Simulation summary

Within r2SCAN+rVV10, substitutional defect Sn_Ga in an unsupported GaSe sheet one monolayer thick (remark: not checked against measurements) is found to have a formation energy when neutral (from α-Sn and solid Ga) of 1.79 eV. Within ωB97M(2)//PBE0-D3(BJ), the gas-phase reaction Al(vinyl)3 → Al(vinyl)2 + vinyl (remark: not checked against measurements) is found to have a BDE at 298 K of 392.1 kJ mol⁻¹. A C atom (bonded to H and 2 C) of intact adsorbed acetylacetone (enol) on dehydrated amorphous SiO2 surface exposing strained silicon atoms and bearing 1.4 free OH groups per square nanometer (adsorption density 0.69 nm⁻²) was studied in PBEsol ΔSCF on r2SCAN+rVV10 geometries (remark: not checked against measurements; one small patch, and a learned potential made the glass; the surface is metastable, as it has a lower form; at best metastable, as a reacted form is lower), where its C 1s XPS chemical shift vs. C bonded to H and 2 C in the free acetylacetone (Hacac) molecule equals 0.88 eV. a neutral Xe atom interacting with a neutral W atom in vacuum (classical trajectories on the repulsive branch of the lowest potential curve found, Xe impinging on stationary W, laboratory impact energy) was studied in scalar-relativistic r2SCAN (remark: not checked against measurements), where its S_n(E = 171 eV) equals 499 eV Å², its S_n(E = 514 eV) equals 954 eV Å², its S_n(E = 1714 eV) equals 1800 eV Å² and its S_n(E = 5143 eV) equals 3030 eV Å². N_O–V_Ga in beta-Ga2O3 (charge state -1, S = 1/2, at the Ga site coordinated by 4 O (mean bond length 1.84 Å) and the O site coordinated by 3 Ga (mean bond length 1.87 Å), approximately C1 symmetry) was studied in DD-PBE0 on HSE06 geometries (remark: this charge is never the stable one), where its total spin population on the Ga atoms equals 0.02 electrons, its total spin population on the N atoms equals 0.67 electrons and its total spin population on the O atoms equals 0.31 electrons. Within DFT (r2SCAN), a Ga atom (bonded to 4 O; 3.44 Å from the defect) at an O vacancy holding one H (charge +1; as H on metal; the missing O was bonded to 3 In and 1 Zn; nearest metals Zn at 1.9 Å, In at 2.0 Å, In at 2.4 Å, In at 2.4 Å and Ga at 3.5 Å) in amorphous InGaZnO4 (remark: not checked against measurements; a learned potential made the glass; without the cell's charged background, about 0.2 eV higher per unit of positive charge; with the core hole its sign may differ) is found to have a Ga 1s BE shift (initial state only) vs. mean Ga BE of the defect-free film of 0.40 eV and an initial-state ΔBE(Ga 1s) vs. the same atom without the defect of 0.02 eV. the gas-phase dissociative electron attachment e⁻ + CoCp → Co⁻ + Cp was studied in PBE0-D3(BJ)//ωB97X-D3(BJ) (remark: not checked against measurements), where its thermodynamic energy threshold E_thr at 0 K equals 1.96 eV. Within DD-PBE0 on HSE06 geometries, a vacancy of O next to a vacancy of Ti in anatase TiO2 (space group I41/amd) (charge -1, spin 1/2, about Cs symmetry) (remark: this charge is never the stable one) is found to have a total spin population on the O atoms of 1.06 electrons and a total spin population on the Ti atoms of -0.06 electrons. the gas-phase reaction CH3NHCH2CH2N(CH3)CH3 → CH3NHCH2CH2NCH3 + CH3 was studied in a collision-limit estimate on ωB97M(2)//PBE0-D3(BJ) with Lindemann falloff (remark: not checked against measurements), where its upper bound on the rate constant as log10(k/s⁻¹), 300 °C, 100 Pa N2 equals -9.9. Within HSE06 ΔSCF on r2SCAN+rVV10 geometries, a Cl atom (bonded to Si of the surface; one of 3 alike) of reacted PCl3 (split into P (on Si) and 3 × Cl (on Si)) on pristine p(2×2)-reconstructed Si(100) with buckled dimers (adsorption density 0.85 nm⁻²) (remark: its lab check passed, but had no case like this; other products may be lower) is found to have a Cl 2p3/2 core ionization energy (relative to the vacuum level of the surface with no adsorbate, calibrated using one experimental peak) of 203.97 eV. In the lab, Os (P63/mmc) shows a = 2.734, c = 4.32 Å (powder X-ray diffraction). Os (space group P63/mmc) was studied in DFT (r2SCAN), where its a-axis lattice constant equals 2.738 Å and its unit cell dimension c equals 4.3175 Å. Ti on Si's site next to a vacancy of C in 4H-SiC (space group P63mc) (on the hexagonal site of C and the quasi-cubic site of Si, net spin 0 μB at charge +2 and 1 μB at charge +1) was studied in hybrid DFT (HSE06) (remark: such barriers missed their lab check, and real ones can be far lower), where its nonradiative electron capture barrier in the Marcus approximation, charge state +2 before capture equals 1.90 eV, its classical hole capture barrier at charge +1 from the configuration coordinate diagram equals 0.11 eV and its Marcus hole-capture barrier, q = +1 equals 0.11 eV. a free-standing (110) film of 4 cation layers cut from non-polar orthorhombic (Pbcn) HfO2 (indexed on a 4.9 × 5.7 × 5.2 Å cell, with 2 H2O taken up on each face per 39 Å² cell) was studied in r2SCAN+rVV10 (remark: not checked against measurements), where its ⟨q_Bader⟩ of cations in cation layer 1 (surface layer = 1, average of both faces) equals 2.67 e and its ⟨q_Bader⟩ of cations in cation layer 2 (surface layer = 1, average of both faces) equals 2.67 e. Within B2GP-PLYP-D3(BJ)//ωB97X-D3(BJ), the gas-phase dissociative electron attachment e⁻ + HfMe(OMe) → HfMe + OCH3⁻ (remark: not checked against measurements) is found to have a thermodynamic energy threshold E_thr at 0 K of 3.79 eV. Within r2SCAN+rVV10//rev-vdW-DF2, the reaction CH3C(CH)O* → CH3C(C)O* + H* on Mo(110) (remark: the same calculation in rev-vdW-DF2 missed its lab check) is found to have an energy barrier for the surface reaction from the adsorbed initial state of 0.74 eV. Within optB88-vdW//rev-vdW-DF2, the dissociation of adsorbed CH2C(C)NH2 into adsorbed CHC(C)NH2 and H on Co(0001) (remark: not checked against measurements) is found to have a reaction energy with each species adsorbed separately of -0.06 eV. Within RPBE-D3//r2SCAN+rVV10, HfCl4 on C-type (bixbyite) In2O3(111) after fluorination to 3.4 bridging F per square nanometre (molecular adsorption, coverage 0.56 nm⁻²) (remark: not checked against measurements; a bond of the surface opens) is found to have an adsorption energy E_ads (negative = exothermic) of -1.79 eV. Within DFT (r2SCAN), fluorine substituting for oxygen in amorphous indium gallium zinc oxide (In:Ga:Zn = 2:3:1) (net charge +1, threefold-coordinated fluoride, F–Ga distance 1.88 Å, F–In distances 2.14 and 2.59 Å) (remark: a learned potential made the glass) is found to have a highest harmonic frequency from a partial Hessian of the defect atoms only of 535 cm^-1 and a Bader charge on that F atom of -0.80 e. N on O's site in Si2N2O (space group Cmc21) (charge 0, spin 1/2, about Cs symmetry, nucleus: N with 2 Si at 1.70 Å, part of the defect and with the most spin) was studied in r2SCAN on HSE06 geometries (remark: in a test radical the isotropic part was over 25% off the all-electron value), where its ¹⁴N isotropic hyperfine coupling constant equals 48.1 MHz and its b(¹⁴N) in A∥ = a + 2b equals 37.0 MHz. gaseous Cu(OH)(Me-amd) (name: (N,N'-dimethylacetamidinato)(hydroxo)copper) was studied in binary-encounter-Bethe (BEB) theory on Hartree-Fock orbitals with an ωB97M-V threshold (remark: not checked against measurements; Hartree-Fock's electronic state may differ from DFT's), where its total electron impact ionisation cross-section at 50 eV equals 15.9 Å², its total electron impact ionisation cross-section at 70 eV equals 17.5 Å², its total electron impact ionisation cross-section at 100 eV equals 17.6 Å², its total electron impact ionisation cross-section at 200 eV equals 14.9 Å², its total electron impact ionisation cross-section at 500 eV equals 9.31 Å² and its total electron impact ionisation cross-section at 1000 eV equals 5.82 Å². the reaction Ru(Me-amd)(CO)* → Ru(Me-amd)* + CO* on Ru(10-15) (Me-amd: N,N'-dimethylacetamidinate) was studied in r2SCAN+rVV10//rev-vdW-DF2 (remark: the same calculation in rev-vdW-DF2 missed its lab check), where its energy barrier for the surface reaction from the adsorbed initial state equals 0.21 eV. Within r2SCAN on r2SCAN+rVV10 geometries, an O atom (bonded to C, and to Zr of the surface; accepting an H bond from O) of intact adsorbed hexafluoroacetylacetone (enol) on ZrO2(-111) (monoclinic, clean surface) (adsorption density 0.75 nm⁻²) (remark: at best metastable, as a reacted form is lower) is found to have a net Bader charge of the oxygen atom in the ground state of -1.26 e, a q_Bader(O) with the core hole (hole charge included) of -0.74 e and an adsorbate's uptake of Bader electrons in response to core ionisation (overstates the charge transfer) of 0.24. Within r2SCAN+rVV10//rev-vdW-DF2, Ni(111) with adsorbed SiH2(CH3)2 (remark: the same calculation in rev-vdW-DF2 missed its lab check; some starts fell apart, so it may be short-lived) is found to have an E_ads (negative if bound) of -0.38 eV and a formation energy taking CH4(g), SiH4(g) and H2(g) as reference states of 0.12 eV. A freestanding [100]-oriented nanowire, 1.48 nm in diameter, of Al2Cu (space group I4/mcm) (72 atoms per unit cell, composition Al48Cu24, T = 300 K, transport along the wire axis) was studied in PBEsol on rescaled r2SCAN geometries (remark: not checked against measurements; partly reconstructed from the ideal cut; the k-mesh may miscount a channel), where its ballistic conductance equals 12.2 G₀, its ballistic conductance per unit cross-sectional area equals 0.544 ×10¹⁵ S/m², its conductance per unit cross section relative to bulk in the ballistic limit equals 0.570 and its (σ/τ)/(σ/τ)_bulk at equal constant τ equals 0.337. Within DFT (r2SCAN), an O atom (bonded to 1 In, 1 Ga and 1 Zn at 1.82 to 2.15 Å) in amorphous multicomponent oxide with In, Ga and Zn cations in a mole ratio of 2:1:1 (quenched sample no. 1, free of defects) (remark: such values missed their lab check; a learned potential made the glass) is found to have a ¹⁷O quadrupole coupling constant (C_Q) of 3.75 MHz and an asymmetry parameter η of the electric field gradient tensor of 0.66. monoclinic (P21/c) ZrO2 with Zn on 3.12% of the cation sites and compensating vacancies on 1.56% of the O sites (clamped to the polar phase's (001) plane at 0% biaxial strain, in its own lowest orientation, one quasi-random Zr31ZnO63 cell) was studied in DFT-LDA (remark: not checked against measurements), where its min(a_pc, b_pc, c_pc) equals 5.014 Å, its length of the middle pseudocubic axis equals 5.206 Å and its maximum pseudocubic lattice parameter equals 5.240 Å. An In atom (bonded to 5 O; 2.92 Å from the defect) at interstitial H (charge -1; as a hydroxyl; nearest metals Ga at 2.4 Å, In at 2.6 Å, In at 2.6 Å, Ga at 2.8 Å and In at 2.9 Å) in amorphous In-Ga oxide (In:Ga = 2:1) was studied in DFT (r2SCAN) (remark: not checked against measurements; a learned potential made the glass; metals trap two of the electrons, and in HSE06 such forms are almost never as stable as charge +1; without the cell's charged background, about 0.2 eV higher per unit of positive charge; with the core hole its sign may differ), where its In 1s BE shift (initial state only) vs. mean In BE of the defect-free film equals 0.55 eV and its initial-state ΔBE(In 1s) vs. the same atom without the defect equals 0.21 eV. NH2 coadsorbed with acac on Ir(111) (acac preadsorbed at 3.1 nm⁻²) (1.61 nm² cell, acac: acetylacetonate) was studied in r2SCAN+rVV10//rev-vdW-DF2 (remark: the same calculation in rev-vdW-DF2 missed its lab check on clean surfaces; the layer rearranges into a lower form than its reference; the layer has a lower arrangement that the search missed; the search may have missed a lower arrangement of the layer; the clean surface's cell may differ in width), where its change in adsorbate binding energy from the clean surface (positive = weakened, negative = strengthened) equals 0.75 eV. polar Pca2₁ ZrO2 containing Ca on 3.12% of cation sites together with compensating O-site vacancies on 1.56% of O sites (epitaxially strained to the (111) plane of the polar phase at +1% biaxial strain, in its own lowest-energy orientation, single Zr31CaO63 SQS) was studied in r2SCAN+rVV10 (remark: not checked against measurements), where its ΔE vs. polar Pca21 film equals 0.0 meV per formula unit. Within LAK + Boltzmann transport with a constant mean free path, Nb5Sb4 (space group I4/m) (at the r2SCAN equilibrium geometry) (remark: the same calculation in r2SCAN missed its lab check) is found to have an apparent carrier conc. n_Hall at 295 K (from magnitude of avg. R_H) of 1.08 ×10²² cm⁻³ and a carrier Hall mobility normalised to a mean free path of 1 nm at 295 K of 2.26 cm²/Vs. nonpolar layered hexagonal ZnO in which the layers are held flat and magnesium substitutes for 50% of the cations by filling neighboring basal layers in sequence (Zn24Mg24O48 supercell, zero stress) was studied in HSE06 on r2SCAN+rVV10 geometries (remark: not checked against measurements), where its ΔE vs. wurtzite (B4) equals 27.1 meV per formula unit. the gas-phase dissociative ionization e⁻ + InH2(NEt2) → InH(NEt2)⁺ + H + 2 e⁻ was studied in ωB97M-V//ωB97X-D3(BJ) (remark: not checked against measurements), where its thermodynamic energy threshold E_thr at 0 K equals 9.05 eV.